| compound | space group | system | functional | remark | magnetic moment per atom [μB/atom] | experiment |
|---|---|---|---|---|---|---|
| VMoSe$_{2}$Te$_{2}$ | - | atomically thin sheet | DFT-PBE | - | 0.15 | - |
| L21 Ni$_{2}$MnSb | - | - | DFT-PBEsol | - | 0.96 | saturation moment per atom 0.88 μB (L21, spontaneous magnetisation at 4.2 or 5 K) |
| CoRuGeSi | Pmn2$_{1}$ | - | DFT (LDA) | - | 0.08 | - |
| InTiAs$_{2}$ (indium titanium arsenide) | P3m1 | - | DFT-PBE | - | 0.20 | - |
| CuFeOS | P3m1 | fixed CuFeOSe cell | DFT (r2SCAN) | - | 1.12 | - |
| LiCoCrF$_{6}$ (lithium cobalt chromium fluoride) | P$\bar{3}$1c | - | PBE+U | - | 0.33 | - |
| Bi$_{2}$FeAlO$_{6}$ (bismuth iron aluminum oxide) | R3 | +2% isotropic strain within the (0001) plane | hybrid DFT (HSE06) | not the ground state | 0.50 | - |
| Fe$_{2}$PtPd$_{3}$Ni$_{2}$ intermetallic | Pmm2 | under biaxial strain of +1.6% in the (001) plane, other dimensions fixed | DFT-PBEsol | - | 1.14 | - |
| erbium monoantimonide | Fm$\bar{3}$m | fixed ErAs cell | DFT-PBEsol | doubtful: the run may have ended in a false, metastable or unconverged electronic or spin state | 1.32 | - |
| nickel(II) metavanadate | P$\bar{1}$ | - | vdW-DF-C09 | - | 0.22 | - |
| MoCoGe | P-62m | - | DFT (r2SCAN) | - | 0.57 | - |
| A-site-ordered perovskite BaLaCo$_{2}$O$_{6}$ | P4/mmm | under +1.5% shear between [001] and [110] | DFT-PBE | doubtful | 0.44 | unstrained Ba0.5La0.5CoO3 (P4/mmm): saturation moment per atom 0.3 μB (5 K, SQUID magnetometry) |
| MoReS2Se2 | P-6m2 | - | PBE+D3(BJ) | - | 0.07 | - |
| MnFe2Ni9 | P4/mmm | +1% biaxial strain in the (001) plane | DFT (r2SCAN) | - | 1.34 | - |
| O'3-sodium nickelate | - | - | LDA+U | not the ground state | 0.00 | - |
| RuCo intermetallic | R$\bar{3}$m | - | revPBE | - | 0.00 | - |
| Fe$_{2}$Co$_{2}$Pd$_{3}$Ni intermetallic | P2/m | -1.6% isotropic strain within the (001) plane | WC | - | 1.40 | - |
| MnFePd$_{3}$Ni$_{3}$ intermetallic | P$\bar{4}$m2 | under biaxial strain of -2.4% in the (100) plane, other dimensions fixed | DFT-PBEsol | - | 1.18 | - |
| Cu$_{5}$Ni intermetallic | P$\bar{6}$m2 | - | DFT (r2SCAN) | - | 0.04 | - |
| Na$_{2}$CuMnF$_{7}$ (sodium copper manganese fluoride) | Imma | - | DFT (r2SCAN) | - | 0.27 | - |
| FeRh$_{2}$Pd intermetallic | P4mm | - | LDA (VWN) | - | 0.72 | - |
| TiTaO4 | Cmmm | - | DFT-PBE | - | 0.12 | - |
| VSnSe4 | P-3m1 | - | DFT (LDA) | - | 0.18 | - |
| Zr$_{2}$WVO$_{8}$ (zirconium tungsten vanadium oxide) | Cmmm | - | WC | - | 0.25 | - |